Calculated properties

| Crystal | Symmetry | System | Functional | Remark | Cell volume per atom [Å³ per atom] | experimental value |
|---|---|---|---|---|---|---|
| orthorhombic magnesium zinc arsenide Mg2ZnAs2 | Ibam | uniaxially strained by -1.5% along [001] | GGA-PBEsol | - | 19.4 | - |
| monoclinic barium palladium sulfide BaPd2S4 | P2_1/m | (001)-plane biaxial strain: +0.8% | PET-OMat-S (machine-learned potential) | - | 23.2 | - |
| orthorhombic palladium boride Pd2B | Pnnm | - | GGA-PBEsol | - | 12.4 | volume 12.47 Å³/atom (diffraction) |
| hexagonal ruthenium germanide Ru2Ge | P6_3/mmc | - | GGA-PBEsol | - | 13.7 | - |
| tetragonal barium molybdate (BaMoO4) | I4_1/a | at 16 gigapascals | LDA | - | 13.4 | - |
| rhombohedral lutetium gallium fluoride LuGaF6 | R-3 | - | HSE | - | 16.2 | - |
| orthorhombic C7H13Cl2N | P2_12_12_1 | at 1 gigapascals | r2SCAN+D3(BJ)-ATM | - | 8.7 | C7H13Cl2N (P212121) at ambient pressure: volume 9.96 Å³/atom (293 K, diffraction) |
| rhombohedral cesium sodium arsenide CsNa2As | R3m | - | MACE-MPA-0 (machine-learned potential) | - | 37.2 | - |
| rhodochrosite (manganese carbonate) | R-3c | uniaxially strained by +1% along [0001] | MACE-MPA-0 (machine-learned potential) | - | 11.0 | unstrained MnCO3 (R-3c): volume 10.28 Å³/atom (diffraction) |
| triclinic intermetallic Co9AgCu2 | P-1 | - | MACE-MPA-0 (machine-learned potential) | - | 11.7 | - |
| Ge6SnSSe6 | R3m | - | r²SCAN | - | 24.1 | - |
| orthorhombic indium gallium aluminum arsenide In2Ga3AlAs6 | C222 | (001)-plane biaxial strain: +1.5% | r²SCAN | - | 25.0 | - |
| triclinic C4H8N10O8 | P-1 | at 6 gigapascals | rVV10 | - | 8.1 | C4H8N10O8 (P-1) at ambient pressure: volume 9.79 Å³/atom (296 K, diffraction) |
| KLuO2 | P63/mmc | at 5 GPa | MACE-MPA-0 (machine-learned potential) | - | 14.7 | - |
| trigonal strontium ruthenium iron oxide Sr3RuFe2O9 | P-3m1 | (11-20)-plane biaxial strain: +0.5% | PET-OMat-S (machine-learned potential) | - | 12.5 | - |
| Sr2HfTiO6 | I4/m | - | MACE-MPA-0 (machine-learned potential) | - | 13.1 | - |
| tetragonal YCu2GeP | I4mm | - | MACE-MPA-0 (machine-learned potential) | - | 16.1 | - |
| rhombohedral In8As7Sb | R3 | uniaxially strained by +3% along [11-20] | MS-B86bl | - | 27.5 | - |
| tetragonal potassium sodium aluminum germanide KNaAl2Ge2 | P4mm | at 8 gigapascals | r²SCAN | - | 20.1 | - |
| trigonal intermetallic BaEuIrZn6 | P3m1 | - | HISS | - | 21.2 | - |
| orthorhombic Hf3Ir2PdZnIn2 | Amm2 | - | GGA-PBEsol | - | 17.6 | - |
| rock-salt ZnS | Fm-3m | - | r2SCAN+D3(BJ) | - | 15.9 | ZnS (10-layer polytype, P63mc): volume 19.76 Å³/atom (diffraction) |
| tetragonal intermetallic Ba2PdIn7 | P-4m2 | - | PET-OMAD-S (machine-learned potential) | - | 27.8 | - |
| C10H16N2Se2 | P-1 | at 1 GPa | HSE06+D3 | - | 9.8 | - |
| tetragonal intermetallic Ta5Au3 | P4/mmm | - | GGA-PBEsol | - | 17.2 | - |
| orthorhombic TiTaGe2Si2 | F222 | - | GGA-PBEsol | - | 14.8 | - |
| rhombohedral strontium platinum oxide SrPt4O8 | R-3m | - | r²SCAN | - | 15.6 | - |
| trigonal indium zirconium chloride In2ZrCl6 | P-31m | at 3 gigapascals | LDA | - | 25.0 | - |
| tetragonal manganese tin germanide Mn2SnGe | I4mm | (001)-plane biaxial strain: +2% | MACE-MPA-0 (machine-learned potential) | - | 17.0 | - |
| tetragonal titanium tantalum carbide Ti4TaC5 | I4/m | - | LDA | - | 9.9 | - |
| Zn7S3Se4 | Imm2 | -1% biaxial strain in the (001) plane | GGA-PBEsol | - | 20.8 | - |
| MgCd2F6 | P-31m | - | LDA | doubtful: it relaxed to a cell whose proportions differ from the given one's by over 8% | 12.3 | - |